Mo2CrTaN4 (#164), in the Mo2CrRuN4 lattice by BLYP → calculated band gap 0.00 eV
ordered InP0.4As0.6 (#119), ε_biax = +0.8% in the (110) plane by GFN1-xTB (tight binding) → strain energy 0.599 meV per atom, mean in-plane normal stress in the tension-positive convention 0.439 GPa
Co4Ag3Al (#8) by MACE-MPA-0 (machine-learned potential) (remark: without LO-TO splitting) → maximum zone-center phonon frequency (no LO-TO splitting) 298 cm⁻¹
VRe8 (#139) by PET-OMat-S (machine-learned potential) (remark: without LO-TO splitting) → maximum zone-center phonon frequency (no LO-TO splitting) 227 cm⁻¹
Mg2La2Sb2C (#139) by HSE → bulk modulus 58 GPa
ordered Pb2SnSe2.5Te0.5 (#156), strained +1.2% in shear between [1-100] and [11-20] by HSE → calculated band gap 0.26 eV
CaMgCo2Si2 (#164) by mBEEF → net spin moment 0.19 Bohr magnetons per atom
Zn3P2O8 (P-1) by GGA-PBEsol → Hill-averaged shear modulus G_H 37.34 GPa, VRH Young's modulus 97.05 GPa, Poisson's ratio (Voigt–Reuss–Hill average) 0.300, longitudinal sound velocity v_l (polycrystalline) 5.452 km s⁻¹, polycrystalline transverse sound velocity 2.916 km s⁻¹
Sc4BSb2 (#139), ε_biax = -2% in the (100) plane by N12 → density of states N(E) averaged over approximately E_F ± 0.2 eV 0.665 states/eV per atom, strain energy 11.95 meV per atom, mean in-plane normal stress in the tension-positive convention -4.667 GPa
C12H12O4 (C2/m), at 1.5 GPa by HSE06+D3(BJ) → calculated smallest direct gap 6.037 eV
Ga7NAs6 (#160) by r²SCAN → calculated band gap 0.00 eV
ordered MnSe0.2Te0.8 (#119), in the ferromagnetic phase by GGA-PBEsol → net spin moment 2.43 Bohr magnetons per atom
CdPb2Sn3Te5Se (#8) by PET-MAD-S 1.6 (machine-learned potential) → Hill-averaged shear modulus G_H 14.28 GPa, VRH Young's modulus 36.52 GPa, Poisson's ratio (Voigt–Reuss–Hill average) 0.279, longitudinal sound velocity v_l (polycrystalline) 2.607 km s⁻¹, polycrystalline transverse sound velocity 1.444 km s⁻¹, elastic Debye temperature θ_D 150.3 K
VPtSSe3 (#156) by r²SCAN → net spin moment 0.20 Bohr magnetons per atom
D03 Fe3Ge by WC → volume per atom 11.3 Å³/atom; vs lab value: Fe3Ge (P63/mmc): volume 12.21 Å³/atom (diffraction)
ordered Ta0.5Nb0.5WSi2C4 (#8) by r²SCAN → ΔH_f 0.03 eV atom⁻¹
BaAl2B2O7 (#63) by HSE → calculated band gap 7.01 eV; vs lab value: BaAl2B2O7 (R32): optical gap 6.19 eV
Mn2PtNiN (#123), P = 10 GPa by SevenNet-0 (machine-learned potential) → elastic stiffness coefficient c44 52.18 GPa, Poisson's ratio (Voigt–Reuss–Hill average) 0.333, longitudinal sound velocity v_l (polycrystalline) 4.758 km s⁻¹, polycrystalline transverse sound velocity 2.381 km s⁻¹, elastic Debye temperature θ_D 361.5 K
KLaHf2O6 (#38) by MACE-MPA-0 (machine-learned potential) → volume per atom 14.1 Å³/atom
Ti4NbMo5 (#123) by PET-OMat-S (machine-learned potential) → Hill-averaged shear modulus G_H 8.60 GPa, VRH Young's modulus 25.37 GPa, elastic stiffness coefficient c11 222.2 GPa, elastic stiffness coefficient c12 144.6 GPa, elastic stiffness coefficient c13 151.3 GPa, elastic stiffness coefficient c33 216.3 GPa
SbICl6 (#113) by HSE06+D3 → calculated band gap 1.42 eV
CoCu5 (#12), in the CoNi5 lattice by MS2 → net spin moment 0.28 Bohr magnetons per atom
PbHfS3 (#148), strained +2.25% in shear between [11-20] and [0001] by r²SCAN → calculated smallest direct gap 2.046 eV
2H-germanium carbide, ε_biax = -0.75% in the (0001) plane by GGA-PBEsol → low-frequency dielectric constant 10.9